HSE06 hybrid DFT run on YScIn₂N₄ (I4/mmm), neutral v_N (next to 4 In, 1 Sc and 1 Y), 32-atom host supercell finished: calculated ε(lowest unoccupied) − ε(highest occupied) = 0.000 eV
N12-SX run on Ba₂OsH₆ (1 1 1) (Fm3̄m), 9.2 Å thick film finished: electron affinity = 1.12 eV
DFT (PBEsol) run on YRu₄As₆P₆ (R3̄) finished: formation energy from the elements = -0.56 eV per atom
r2SCAN meta-GGA run on In₃PAsSb (Pm), S_As (site 1 of 2), 1 of 4 replaced finished: a = 7.583 Å, lattice parameter b = 4.406 Å, length of lattice vector c = 10.70 Å, average distance from the dopant site to its 4 nearest neighbors = 2.674 Å, volume change per atom = 0.429 %
r2SCAN meta-GGA run on Ba₂Pd₆AlSb (112̄0) (R3̄m), 6.8 Å thick film (remark: doubtful: the cells may differ in a second way, such as a distortion that only some of them made, so their differences needn't come from the stated change) finished: surface energy γ = 0.83 J/m2
r2SCAN meta-GGA run on SrRu₂O₆ (P3̄1m) finished: a = 5.258 Å, length of lattice vector c = 5.107 Å, theoretical density = 5.239 g/cm^3, average nearest-neighbor distance = 1.996 Å, shortest interatomic contact = 1.929 Å; vs measured: a = 5.201, c = 5.23 Å (293 K, X-ray powder diffraction)
mBEEF run on SrAgVTe₃ (0 0 1) (P2₁/m), 9.4 Å thick film finished: DOS near E_F (about ±0.2 eV) = 0.470 states/eV per atom, spin polarization near the Fermi level = 98.91 %, largest local spin magnetic moment μ_spin = 2.346 μB
r2SCAN meta-GGA run on NbSn₂S₆, 2D form finished: workfunction = 6.14 eV
HSEsol+SOC run on Nb₅In (P4/mmm) finished: calculated energy band gap = 0.00 eV
DFT-LDA run on RbKCaH₄ (I4mm) finished: calculated minimum vertical band gap = 3.225 eV
HISS run on InAl₄AsSb₄ (112̄0) (R3m), 4.3 Å thick film finished: valence band maximum below the vacuum level = 5.84 eV
DD-r2SCANH run on SrYCuS₃ (P2₁/m), neutral v_S (next to 2 Sr and 3 Y), 36-atom host supercell finished: calculated maximum bandgap in the neighbourhood of the Fermi energy = 1.032 eV, net spin magnetization integrated over the cell = 0.001 μB, largest local spin magnetic moment μ_spin = 0.005 μB
r2SCAN meta-GGA run on La₂HfO₅ (Cmcm), Zr_La, 1 of 8 replaced finished: calculated maximum bandgap in the neighbourhood of the Fermi energy = 3.466 eV, calculated ε(lowest unoccupied) − ε(highest occupied) = 0.295 eV
DFT (PBEsol) run on Rh₅NiAl₄ (1 1 0) (P4/mmm), 4.2 Å thick film finished: workfunction = 4.90 eV
HSE06 hybrid DFT run on Zr3SiGe2 (C2/c) finished: calculated energy band gap = 0.00 eV
SCAN+rVV10 run on hexagonal W₂N₃, S_N (3-fold site), 1 of 24 replaced (remark: doubtful: it includes the strain energy of another functional's geometry) finished: energy of substitution = -1.62 eV